Computed values

Experiment gives CuV2O6 (triclinic, P-1) an ordered moment of 0.72 μB (for Cu, 0 K, powder neutron diffraction with NMR extrapolation). With r2SCAN+U, we obtain for copper(II) metavanadate (CuV2O6) (P-1, No. 2) a largest atom-resolved magnetic moment of 0.71 Bohr magnetons, a saturation magnetisation μ_0M_s of 0.00 T and an energy of the lowest non-ferromagnetic order relative to the ferromagnetic state of -3 meV per magnetic atom.
Calculations on TaSi (Immm) with r²SCAN yield a theoretical bandgap of 0.00 eV.
With r²SCAN, we obtain for ZnAl2Ge3Te3 (C2/m, No. 12) a ΔH_f of -0.30 eV/atom.
With r2SCAN+rVV10, we obtain for ordered In0.5Al0.5I2 (P2_1/m, No. 11) a ρ of 4.38 g/cm³, a ΔE vs. competing phases of -32 meV/atom and an E_coh of 2.73 eV/atom.
With r²SCAN, we obtain for the (111) surface of Hf2TaNbC4 (P2/m) a surface energy per unit area of 1.71 J m⁻².
With PBEsol, we obtain for a (001)-oriented surface of SrMgCdP2 (P2_1/m, No. 11) a surface energy per unit area of 0.67 J m⁻².
With r²SCAN, we obtain for Ni5Cu10C2 (P-3m1, No. 164) a ΔH_f of 0.09 eV/atom.
Calculations on CaMn2(P2O7)2 (P1, No. 1) with r2SCAN+U yield a ρ of 3.25 g/cm³ and a ΔE vs. competing phases of 27 meV/atom.